When unstrained HfS2 (P-3m1) is measured, the band gap is 1.96 eV. GW (G0W0@LDA) gives 1T-HfS2 (P-3m1) (+2.4% biaxial strain in the (0001) plane) a computed band gap of 1.99 eV.

In experiments on LiCuVO4 (Imma), the ordered moment is 0.31 μB (orthorhombically distorted inverse spinel, single crystal, for Cu, elastic neutron diffraction). r2SCAN predicts that LiCuVO4 (Imma) has a largest spin moment on one atom of 0.652 μB.

PBEsol predicts that B<sub>3</sub>Fe<sub>4</sub> (C2/c) has a density of 7.338 g/cm³, a mean distance to the nearest neighbour of 1.948 Å, a lattice constant a of 6.355 Å, a lattice constant b of 4.924 Å, a lattice constant c of 7.539 Å and a β of the conventional cell of 101.1 °.

PBEsol gives Al<sub>6</sub>PdZn (Pmmm) (uniaxial [100] strain of -3%) a longest distance from Pd to its first shell of neighbours of 2.828 Å and a mean transverse strain of 1.015 %.